Crystal, Symmetry, System, Functional, Remark, Result, measured
ferberite (FeWO4), P2/c, -, PBE, -, density of electronic states g(E) within roughly 0.4 eV on either side of the Fermi level 0.454 states/eV per atom; spin polarisation near the Fermi level -99.81 %; largest single-site spin moment (m_max) 3.557 μB, "ordered moment = 4.75 μB (for Fe, at 30 K, by neutron diffraction, on a powder)"
Au₃InBi₄, P-3m1, -, LAK, -, density of electronic states g(E) within roughly 0.4 eV on either side of the Fermi level 0.394 states/eV per atom, -
Au₄CoAgSn₆, P3m1, -, PBE, -, density of electronic states g(E) within roughly 0.4 eV on either side of the Fermi level 0.444 states/eV per atom, -
MgBi₂O₅, Cmcm, -, PBEsol, -, density of electronic states g(E) within roughly 0.4 eV on either side of the Fermi level 0.307 states/eV per atom, -
FeCoO₂, P3m1, -, PBE, -, density of electronic states g(E) within roughly 0.4 eV on either side of the Fermi level 0.952 states/eV per atom; spin polarisation near the Fermi level -75.59 %; largest single-site spin moment (m_max) 3.472 μB, -
In₂B₄N₃P₃, P3m1, -, LDA, "doubtful: the cells may differ in a second way, such as a distortion that only some of them made, so their differences needn't come from the stated change", density of electronic states g(E) within roughly 0.4 eV on either side of the Fermi level 0.266 states/eV per atom, -
cubic AlPt₃, -, -, AM05, -, density of electronic states g(E) within roughly 0.4 eV on either side of the Fermi level 0.567 states/eV per atom, -
CuNi4FeS8, F-43m, +2% uniaxial strain along [111], LAK, -, density of electronic states g(E) within roughly 0.4 eV on either side of the Fermi level 0.528 states/eV per atom, -
Sb₄TeSe, P-3m1, -, PBEsol, doubtful, density of electronic states g(E) within roughly 0.4 eV on either side of the Fermi level 0.444 states/eV per atom, -
MnSeTe, P21/c, -1.2% uniaxial strain along [001], PBEsol, -, density of electronic states g(E) within roughly 0.4 eV on either side of the Fermi level 0.700 states/eV per atom; spin polarisation near the Fermi level 6.77 %; largest single-site spin moment (m_max) 3.057 μB; strain energy Es 1.725 meV per atom; σ_uniaxial (tensile > 0) -2.007 GPa, -
MoCo₃Si₈, Cmmm, -, r2SCAN+rVV10, -, density of electronic states g(E) within roughly 0.4 eV on either side of the Fermi level 0.422 states/eV per atom, -
ZrVN₂, Pmmm, +1.12% shear strain between [001] and [010], PBE, -, density of electronic states g(E) within roughly 0.4 eV on either side of the Fermi level 0.371 states/eV per atom; largest single-site spin moment (m_max) 1.761 μB; strain energy Es 0.544 meV per atom; shear stress 1.423 GPa, -
TiMnS4, P21/c, -, SCAN, -, density of electronic states g(E) within roughly 0.4 eV on either side of the Fermi level 0.434 states/eV per atom; spin polarisation near the Fermi level 35.74 %; largest single-site spin moment (m_max) 3.040 μB, -
BaSr2Co3O6, C2, -, LDA, doubtful, density of electronic states g(E) within roughly 0.4 eV on either side of the Fermi level 0.668 states/eV per atom, -
L10-ordered MnGa, -, no spin, TPSS, -, density of electronic states g(E) within roughly 0.4 eV on either side of the Fermi level 1.731 states/eV per atom; energy referenced to the solution from a ferromagnetic initial guess 581.4 meV per Mn atom, -
TaWN2, Pmm2, -1.5% biaxial strain in the (001) plane, r²SCAN, -, density of electronic states g(E) within roughly 0.4 eV on either side of the Fermi level 0.379 states/eV per atom; strain energy Es 12.48 meV per atom; mean in-plane stress σ∥ (positive = tensile) -12.84 GPa, -
Fe₃O₄ (triiron tetraoxide), F-43m, -, PBEsol, doubtful, density of electronic states g(E) within roughly 0.4 eV on either side of the Fermi level 0.774 states/eV per atom; spin polarisation near the Fermi level -31.59 %, -
Zr₂SeTe₃, P3m1, -2.4% uniaxial strain along [1-100], rVV10, -, density of electronic states g(E) within roughly 0.4 eV on either side of the Fermi level 0.445 states/eV per atom; strain energy Es 3.712 meV per atom; σ_uniaxial (tensile > 0) -1.601 GPa, -
thiospinel CuTi2S4, Fd-3m, -2% biaxial strain in the (001) plane, r²SCAN, doubtful, density of electronic states g(E) within roughly 0.4 eV on either side of the Fermi level 0.447 states/eV per atom, -
Nb₃Ti₂Si₃, P6₃/mcm, -, PBEsol, -, density of electronic states g(E) within roughly 0.4 eV on either side of the Fermi level 0.880 states/eV per atom, -
Ti₂NbVO₈, Pmmm, -, PBEsol, -, density of electronic states g(E) within roughly 0.4 eV on either side of the Fermi level 0.417 states/eV per atom; spin polarisation near the Fermi level 60.74 %; largest single-site spin moment (m_max) 1.243 μB, -
WMo₃Te₈, Pm, -, LDA+SOC, -, density of electronic states g(E) within roughly 0.4 eV on either side of the Fermi level 0.354 states/eV per atom, -
Re₄S₃Se₃Te₂, Pm, -, SCAN, -, density of electronic states g(E) within roughly 0.4 eV on either side of the Fermi level 0.260 states/eV per atom, -
Nb4Co7Cu, P2/m, "+1.5% uniaxial strain along [001], other dimensions held", RPBE, -, density of electronic states g(E) within roughly 0.4 eV on either side of the Fermi level 1.540 states/eV per atom, -